{"compound": "Hf2V2Si3Ge", "space_group": "Pm", "system": "(001) plane strained biaxially by +2.4%", "method": "DFT (PBE)", "average volume per atom [Å³/atom]": 16.1}
{"compound": "CdZnSSe", "space_group": "P3m1", "method": "Stillinger-Weber (force field)", "average volume per atom [Å³/atom]": 23.4}
{"compound": "CuZn", "space_group": "R-3m", "system": "(0001) plane strained biaxially by +2.25%", "method": "DFT (PBEsol)", "average volume per atom [Å³/atom]": 12.7, "experiment": "unstrained CuZn (Pm-3m): volume 12.77 Å³/atom (diffraction)"}
{"compound": "InAl5N5Sb", "space_group": "P3m1", "method": "MACE-MPA-0 (machine-learned potential)", "average volume per atom [Å³/atom]": 13.7}
{"compound": "Zr2Se3Te", "space_group": "P-3m1", "method": "DFT-LDA", "average volume per atom [Å³/atom]": 25.0}
{"compound": "VWGe2Si2", "space_group": "P4/mmm", "system": "(001) plane strained biaxially by +2%", "method": "r2SCAN meta-GGA", "average volume per atom [Å³/atom]": 14.3}
{"compound": "V2O2Se", "space_group": "I41md", "method": "DFT (PBEsol)", "average volume per atom [Å³/atom]": 14.3}
{"compound": "Sr4CoPd4P5", "space_group": "Cmcm", "method": "DFT (PBE)", "average volume per atom [Å³/atom]": 20.2}
{"compound": "bcc lithium", "method": "MACE-MPA-0 (machine-learned potential)", "average volume per atom [Å³/atom]": 20.2, "experiment": "volume 21.61 Å³/atom (293 K, diffraction)"}
{"compound": "ordered FeSe0.75Te0.25", "space_group": "Pmm2", "method": "SevenNet-l3i5 (machine-learned potential)", "average volume per atom [Å³/atom]": 16.3}
{"compound": "WMoC", "space_group": "I-4m2", "system": "+0.8% uniaxial strain along [110]", "method": "DFT (PBEsol)", "average volume per atom [Å³/atom]": 12.2}
{"compound": "Pb2SnTiO6", "space_group": "Pmm2", "method": "r2SCAN meta-GGA", "average volume per atom [Å³/atom]": 13.2}
{"compound": "Cu3Al5", "space_group": "Pm", "method": "DFT (PBE)", "average volume per atom [Å³/atom]": 14.5}
{"compound": "YInO2Se", "space_group": "P2/m", "system": "at 10 GPa", "method": "DFT (PBEsol)", "average volume per atom [Å³/atom]": 16.6}
{"compound": "rocksalt hafnium nitride", "system": "at 3 gigapascals", "method": "DFT (PBEsol)", "average volume per atom [Å³/atom]": 11.3, "experiment": "HfN (Fm-3m) at ambient pressure: volume 11.53 Å³/atom (diffraction)"}
{"compound": "InAuO", "space_group": "Cmme", "system": "at 3 gigapascals", "method": "MACE-MPA-0 (machine-learned potential)", "remark": "doubtful: it relaxed to a cell whose proportions differ from the given one's by over 8%", "average volume per atom [Å³/atom]": 19.2}
{"compound": "PbSi5C6", "space_group": "P3m1", "method": "r2SCAN meta-GGA", "average volume per atom [Å³/atom]": 11.5}
{"compound": "Lu2GaP3", "space_group": "P-6m2", "method": "DFT-LDA", "average volume per atom [Å³/atom]": 18.9}
{"compound": "HgTe", "space_group": "F-43m", "method": "SCAN", "average volume per atom [Å³/atom]": 34.2, "experiment": "volume 33.50 Å³/atom (diffraction)"}
{"compound": "tungsten trioxide (WO3)", "space_group": "Cmcm", "method": "DFT (PBE)", "average volume per atom [Å³/atom]": 14.4, "experiment": "WO3 (P21/c): volume 13.22 Å³/atom (diffraction)"}
{"compound": "SbNiSe3", "space_group": "C2/m", "system": "at 4.5 gigapascals", "method": "DFT-LDA", "average volume per atom [Å³/atom]": 19.9}
{"compound": "HfCoNiSi2", "space_group": "I-4m2", "system": "-1.5% uniaxial strain along [001]", "method": "MACE-MPA-0 (machine-learned potential)", "average volume per atom [Å³/atom]": 13.5}
{"compound": "Cs2PdF6", "space_group": "Fm-3m", "system": "-1% uniaxial strain along [111]", "method": "r2SCAN meta-GGA", "average volume per atom [Å³/atom]": 20.1, "experiment": "unstrained Cs2PdF6 (Fm-3m): volume 20.25 Å³/atom (diffraction)"}
{"compound": "cesium strontium bromide (CsSrBr3)", "space_group": "Pnma", "system": "(001) plane strained biaxially by +3%", "method": "SevenNet-0 (machine-learned potential)", "average volume per atom [Å³/atom]": 43.4}
{"compound": "Sc6NiTe2", "space_group": "P-62m", "system": "-0.8% [11-20] uniaxial strain", "method": "PET-OMat-S (machine-learned potential)", "average volume per atom [Å³/atom]": 21.7}
{"compound": "thulium antimonide (TmSb)", "space_group": "F-43m", "method": "r2SCAN+rVV10", "average volume per atom [Å³/atom]": 41.0, "experiment": "TmSb (Fm-3m): volume 29.65 Å³/atom (diffraction)"}
{"compound": "Sn3Si2C3", "space_group": "Amm2", "method": "PET-OMAD-S (machine-learned potential)", "average volume per atom [Å³/atom]": 17.6}
{"compound": "WMoS2Te2", "space_group": "P-6m2", "system": "+0.8% biaxial strain in the (0001) plane", "method": "r2SCAN+rVV10", "average volume per atom [Å³/atom]": 21.8}
{"compound": "AgCuSn", "space_group": "I4mm", "system": "at 4 gigapascals", "method": "PET-OMat-S (machine-learned potential)", "average volume per atom [Å³/atom]": 17.4}
{"compound": "BaSrPb2O6", "space_group": "P4/mmm", "method": "MACE-MPA-0 (machine-learned potential)", "average volume per atom [Å³/atom]": 16.1}
{"compound": "GaAl2Sb3", "space_group": "Imm2", "method": "r2SCAN meta-GGA", "average volume per atom [Å³/atom]": 29.3}
{"compound": "LaScTa2O8", "space_group": "Cm", "method": "MACE-MPA-0 (machine-learned potential)", "average volume per atom [Å³/atom]": 13.9}